* Na6Co(SO4)4·4H2O in P-1: r2SCAN+U minimum H–O interatomic distance 0.98 Å, minimum S–O interatomic distance 1.47 Å, minimum Co–O interatomic distance 2.04 Å, minimum Na–O interatomic distance 2.30 Å
* Cs4V2O3S4 in Pnma: r2SCAN+rVV10 effective hole mass along the crystallographic c axis 1.1 m_e, hole effective mass along the a axis 3.0 m_e, hole mass along the b-axis 6.1 m_e
* C8H14CuO12 in P21: r2SCAN+rVV10 ΔEf -0.83 eV/atom
* Zn2SiAs3 in Imm2: r2SCAN meta-GGA (remark: metallic, and in good metals electrons carry most of the heat) Pugh's ratio B/G 1.97, longitudinal speed of sound 4.92 km s⁻¹, transverse acoustic velocity 2.71 km s⁻¹, Debye sound velocity vD 3.02 km s⁻¹, θ_Debye 323 K, minimum lattice contribution to the thermal conductivity 0.74 W m-1 K-1
* Sc2Mg2AuHgZn2 in P-4m2: r2SCAN meta-GGA average QTAIM charge of Sc 1.51 e, average QTAIM charge of Mg 1.57 e, average QTAIM charge of Au -2.26 e, average QTAIM charge of Hg -1.90 e, average QTAIM charge of Zn -1.00 e
* Co2Ni5Pd4 in C2/m: r2SCAN meta-GGA dNN(Ni–Ni) 2.39 Å, dNN(Co–Co) 2.42 Å, minimum Co–Pd interatomic distance 2.53 Å, minimum Ni–Pd interatomic distance 2.53 Å
* spinel MgFe2O4: r2SCAN+U band gap pressure coefficient -7.5 meV/GPa, computed bandgap volume deformation potential αV 1.30 eV, computed dE_g^dir/d ln V 1.30 eV, logarithmic volume derivative of the magnetic moment 0.04, bulk modulus of elasticity 174 GPa; vs experiment: bulk modulus 170.5 GPa (spinel, 300 K, powder XRD equation of state)
* RhIrPt2 in R3m, Mössbauer signal from 193Ir nuclei: r2SCAN meta-GGA δ(Ir) relative to metallic Ir 0.10 mm/s
* Rb2MgU2Te6 in C2/m: r2SCAN+rVV10 volume per atom 39.0 Å³/atom
* YCuW2O8 in P-1: r2SCAN meta-GGA ΔEf -2.46 eV/atom
* MnCoCuZn in F-43m: r2SCAN meta-GGA number of electrons in occupied 3d states per Zn atom 10, mean energy of the filled zinc 3d states measured from the Fermi level -7.37 eV
* ScMnFeB2 in I-4m2: r2SCAN meta-GGA worst-axis resistivity scaling figure of merit ρ0 × λ 78.0 ×10⁻¹⁶ Ω m²
* BaCa2MgSi2O8 in P-3m1: r2SCAN shifted to the HSE06 gap photon energy hν at the 1 per micron onset of direct absorption 6.94 eV, computed absorption onset relative to the band gap 0.35 eV, photon energy hν at the 10 per micron onset of direct absorption 7.36 eV, direct absorption coefficient at 589 nm 0.00 per μm, theoretical maximum power conversion efficiency of a 0.5 μm thick solar cell from direct absorption 0.0 %
* CaRh6Si4 in P-6m2: r2SCAN meta-GGA bulk modulus K 206 GPa
* Ca6Ni2In in Immm: r2SCAN meta-GGA dNN(Ni–Ni) 2.28 Å, minimum Ca–Ni interatomic distance 2.90 Å, minimum Ca–In interatomic distance 3.20 Å
* ordered YIn1.5Ga1.5 in Pmmm: r2SCAN meta-GGA DOS(EF) 0.40 per eV per atom
* alpha-Sr2VO4 in I4/mmm: HSE06 hybrid DFT largest magnitude of the magnetisation integrated over one V-centred atomic sphere 0.77 μB
* TlTaSBr4 in C2: r2SCAN+rVV10 shifted to the HSE06 gap RI (589 nm, ⊥ bc plane) 2.37, real part of the refractive index for E ∥ c at 589 nm 2.48, refractive index along the b axis at 589 nm 2.61
* Ba3AgFe2O9 in P-3m1: r2SCAN+U net spin moment 0.00 μB/atom
* Mg2InSbO6 in R3: r2SCAN shifted to the HSE06 gap index of refraction at 589 nm for light polarized perpendicular to the c-axis 1.91, real part of the refractive index for E ∥ c at 589 nm 1.89
* ScMg6Ag in P4/mmm: r2SCAN meta-GGA DOS(EF) 0.41 per eV per atom
* CsRb2EuF6 in C2/m: r2SCAN meta-GGA volume per atom 23.1 Å³/atom
* DyMg2Cu9 in P63/mmc: r2SCAN meta-GGA CIE 1976 lightness 86, colour parameter a* 5, CIE b* 7, CIE 1976 a,b chroma 8
* PdPtSn in P63/mmc: r2SCAN meta-GGA DOS(EF) 0.42 per eV per atom